DFT results

DFT (PBEsol) predicts that anatase TiO2 (I41/amd) (+1.5% uniaxial strain along [110], other dimensions held) has a calculated VBM–CBM gap of 2.06 eV. As measured, unstrained TiO2 (anatase, I41/amd) has a band gap of 3.2 eV (bulk value).
HISS+SOC predicts that ScPtAl (P-62m) has a calculated VBM–CBM gap of 0.00 eV.
DD-RSH-CAM predicts that Zr$_2$TaNb$_5$Se$_{12}$ (P1) has a calculated VBM–CBM gap of 0.93 eV.
hybrid DFT (HSE06) gives Ga$_4$N$_3$P (Pm) (in the Al$_4$N$_3$P lattice) a calculated VBM–CBM gap of 0.67 eV.
hybrid DFT (HSE06) predicts that TlGaF$_4$ (P4/mmm) (remark: doubtful: two programs disagree under PBEsol) has a calculated VBM–CBM gap of 5.66 eV.
hybrid DFT (HSE06) predicts that TlCl (Cmcm) has a calculated VBM–CBM gap of 3.05 eV. In experiments on TlCl (Pm-3m), the band gap is 3.2 eV (single crystal, luminescence excitation spectra).
r2SCAN+SOC predicts that Ga4PSb3 (Cm) (-1.6% biaxial strain in the (001) plane) has a calculated VBM–CBM gap of 0.00 eV.
hybrid DFT (HSE06) gives TiNiCuAl (F-43m) (12 GPa) a calculated VBM–CBM gap of 0.00 eV.
B3PW91 gives chalcopyrite MgSiAs2 (I-42d) (+3% biaxial strain in the (001) plane, other dimensions held) a calculated VBM–CBM gap of 2.21 eV. As measured, unstrained MgSiAs2 (I-42d) has a band gap of 1.83 eV.
hybrid DFT (HSE06) predicts that LiNiO2 (P21/c) has a calculated VBM–CBM gap of 2.14 eV. In the lab, LiNiO2 (R-3m) shows a band gap of 0.4 eV (powder).
WC gives TaPt$_2$ (Cmcm) a calculated VBM–CBM gap of 0.00 eV.
HSE12s gives PdCu2 (Fd-3m) a calculated VBM–CBM gap of 0.00 eV.
hybrid DFT (HSE06) predicts that SrCd$_3$O$_4$ (Pm-3m) (in the SrCa$_3$O$_4$ lattice) has a calculated VBM–CBM gap of 0.86 eV.
hybrid DFT (HSE06) gives Pb$_2$SeTe (R-3m) a calculated VBM–CBM gap of 0.94 eV. In the lab, PbSe0.5Te0.5 (alloy, Fm-3m) shows a band gap of 0.3 eV (300 K, optical gap).
DFT (LDA) gives Fe$_2$Pd$_3$Cu (P4/mmm) a calculated VBM–CBM gap of 0.00 eV.
HISS predicts that Ni$_2$CoIn$_3$ (Cmmm) (in the Ni$_2$AuIn$_3$ lattice) has a calculated VBM–CBM gap of 0.00 eV.
DFT (PBEsol) predicts that Ba2AuCuAs2 (Amm2) has a calculated VBM–CBM gap of 0.00 eV.
hybrid DFT (HSE06) predicts that AuInSb$_2$ (P4mm) has a calculated VBM–CBM gap of 0.00 eV.
DFT (LDA) predicts that Cd3HgS4 (P-43m) has a calculated VBM–CBM gap of 0.42 eV.
DD-r2SCANH predicts that CdAl$_2$O$_4$ (Pnma) has a calculated VBM–CBM gap of 5.83 eV.
OFR2 predicts that Cd$_3$SnSeTe$_3$ (P4/mmm) has a calculated VBM–CBM gap of 0.00 eV.
hybrid DFT (HSE06) predicts that La$_2$PSe (R-3m) has a calculated VBM–CBM gap of 0.00 eV.
hybrid DFT (HSE06) gives In$_2$AlBN$_4$ (I-4) (+2% [110] uniaxial strain, lateral dimensions fixed) a calculated VBM–CBM gap of 2.42 eV.
DD-RSH-CAM+SOC gives Ba$_2$Cu$_2$Cd$_2$S$_5$ (C2/m) (uniaxially strained by +2% along [001]) a calculated VBM–CBM gap of 2.73 eV. Measurements on unstrained Ba2Cu2Cd2S5 (C2/m) find a band gap of 2.21 eV (UV-vis diffuse reflectance).
hybrid DFT (HSE06) predicts that YScGa$_2$N$_4$ (P4mm) has a calculated VBM–CBM gap of 1.52 eV.
hybrid DFT (HSE06) gives Ba$_2$FeAuN (P4/mmm) a calculated VBM–CBM gap of 0.00 eV.
hybrid DFT (HSE06) gives InAl3P3Bi (P3m1) (at 4.5 GPa) (remark: doubtful) a calculated VBM–CBM gap of 0.25 eV.
DFT (LDA) predicts that Si$_3$Ge$_2$Sn (P3m1) has a calculated VBM–CBM gap of 0.00 eV.
DD-r2SCANH predicts that AgAlSiTe$_4$ (I-4) has a calculated VBM–CBM gap of 2.08 eV.
DFT (r2SCAN) predicts that InGa$_2$AlAs$_4$ (Pmm2) ((100) plane strained biaxially by +2.4%) has a calculated VBM–CBM gap of 0.54 eV.
hybrid DFT (HSE06) predicts that defect chalcopyrite CdIn$_2$Te$_4$ (4 GPa) has a calculated VBM–CBM gap of 1.66 eV. When CdIn2Te4 (I-4) at ambient pressure is measured, the band gap is 1.27 eV (optical absorption).
DFT (LDA) gives BaMgZrSe$_4$ (P4/nbm) ((001) plane strained biaxially by +2.4%) a calculated VBM–CBM gap of 2.39 eV.